DFT results

Formula, Space group, Case, Method, Remark, Result, experimental value
NbAu, P4/mmm, -, GGA-PBE, -, lowest optical phonon at the zone centre (negative if imaginary) 130.2 cm⁻¹, -
Ru3Cu4Al3, Pm, at 5 GPa, LDA, -, volume 12.1 Å³ per atom, -
ZnSnN2 (zinc tin nitride), P-6m2, -, PBE+D3, -, volume 13.8 Å³ per atom, -
In3GaAl2N6, P3m1, -, HSE06@PBE, -, computed band gap 1.23 eV, -
ZrVSiGe, Pmm2, -2.4% biaxial strain in the (001) plane, GGA-PBEsol, -, longest distance from Ge to its first shell of neighbours 2.846 Å; strain normal to the (001) plane 3.694 %, -
In4BN3As2, R3m, -, PET-MAD-S 1.6 (machine-learned potential), -, volume 18.2 Å³ per atom, -
V3Se4S2, -, "sheet, on the lattice of Sn3Se4S2", GGA-PBEsol, -, work function 5.59 eV, -
In3NP2, Pm, -1.6% biaxial strain in the (001) plane, r²SCAN, doubtful: the result may have an error that comes from the set-up or the analysis, longest distance from In to its first shell of neighbours 2.567 Å, -
CoFe2Pt4Ni5, Pmm2, -, LDA, -, computed band gap 0.00 eV, -
wurtzite AlSb, P63mc, -, AM05, -, elastic constant C33 110.5 GPa; elastic constant C44 23.97 GPa; Poisson's ratio (Hill average) 0.266; Vickers hardness (empirical estimate) 4.442 GPa; longitudinal speed of sound in a polycrystal 4.709 km/s; transverse speed of sound in a polycrystal 2.659 km/s, "AlSb (F-43m): Knoop hardness 4 GPa, longitudinal speed of sound 4.85 km/s (298 K), transverse speed of sound 2.84 km/s; AlSb (zincblende, F-43m): Poisson's ratio 0.33"
IrCuAl, P3m1, -, MACE-MPA-0 (machine-learned potential), -, volume 13.7 Å³ per atom, -
monoclinic HfO2, P21/c, -, LDA, -, energy of formation -4.16 eV per atom, "formation enthalpy -1145 kJ/mol (298 K, Barin thermochemical tables)"